DFT results

Crystal, Symmetry, System, Functional, Remark, ω_max(Γ) [cm⁻¹], observed
ZnO, F-43m, "(111) biaxial strain, ε = -1.5%", DFT (PBEsol), without LO-TO splitting, 404, "unstrained ZnO (P63mc): highest zone-centre phonon = 551.7 cm⁻¹ (single crystal, 10 K, inelastic neutron scattering)"
HfZrSe4, -, "sheet, +2% biaxial strain in its plane", PET-MAD-S 1.6 (machine-learned potential), without LO-TO splitting, 233, -
LiNbCl3, P63/mmc, -, SevenNet-l3i5 (machine-learned potential), without LO-TO splitting, 375, -
TaTiAl2, I4/mmm, -, PET-OMAD-S (machine-learned potential), without LO-TO splitting, 317, -